crystal; symmetry; case; observed; functional; remark; result
Ni2Ga3; #164; +2% (0001) biaxial strain; unstrained Ni2Ga3 (P-3m1): volume 13.89 Å³/atom (diffraction); DFT-PBEsol; -; cell volume per atom 14 Å^3/atom
LiC; #71; at 4 gigapascals; LiC (Immm) at ambient pressure: volume 11.99 Å³/atom (diffraction); PET-OMat-S+D3(BJ) (machine-learned potential); -; cell volume per atom 10 Å^3/atom
IrPtNiAl3; P4mm; -; -; DFT (r2SCAN); -; "near-Fermi-level density of states (DOS, window half-width ≈ 0.2 eV) 0.294 states/eV per atom; isotropic shear modulus μ (Hill approximation) 79.54 GPa; VRH Young's modulus 211.7 GPa; elastic constant C11 294.6 GPa; elastic constant C12 153.5 GPa; elastic constant C13 186.8 GPa"
Sr4SeS3; Pm-3m; -; -; DFT-PBEsol; -; enthalpy of formation -2.1 eV per atom
MoSi2-type Ti2Pd; -; (001) biaxial strain, ε_∥ = +1.5%, ε_⊥ = 0; -; MEAM (force field); doubtful: it relaxed to a cell whose proportions differ from the given one's by over 8%; lowest q = 0 optical phonon frequency ν_opt (minus sign if imaginary) 178.1 cm⁻¹
BeCdSSe; #156; -0.75% (0001) biaxial strain; -; MACE-MPA-0 (machine-learned potential); -; "strain energy per atom 0.621 meV per atom; mean in-plane stress σ_∥ (positive = tensile) -0.619 GPa"
bct In; -; (110) biaxial strain, ε_∥ = +1.5%, ε_⊥ = 0; -; PET-OMAD-S (machine-learned potential); doubtful; "strain energy per atom 2.868 meV per atom; mean in-plane stress σ_∥ (positive = tensile) 1.147 GPa"
zinc-blende ZnS; F-43m; -; band gap 3.6 eV (sphalerite); DFT-PBE; -; theoretical energy gap 2.0 eV
C; #166; -4.5% (0001) biaxial strain; unstrained C (phase not stated): band gap 5.47 eV (indirect); hybrid DFT (HSE06); -; theoretical energy gap 0.0 eV
HfTaC2; #123; -; -; DFT (LDA); -; lowest q = 0 optical phonon frequency ν_opt (minus sign if imaginary) 165.9 cm⁻¹
Ti2CS; #194; +1% (0001) biaxial strain; unstrained Ti2CS (P63/mmc): volume 12.49 Å³/atom (diffraction); DFT (r2SCAN); -; cell volume per atom 13 Å^3/atom
galena (PbS); #225; relaxed from the rocksalt structure; band gap 0.41 eV (powder, diffuse reflectance); DFT (LDA); doubtful: the gap is so narrow that the bands may be crossed or inverted; theoretical energy gap 0.0 eV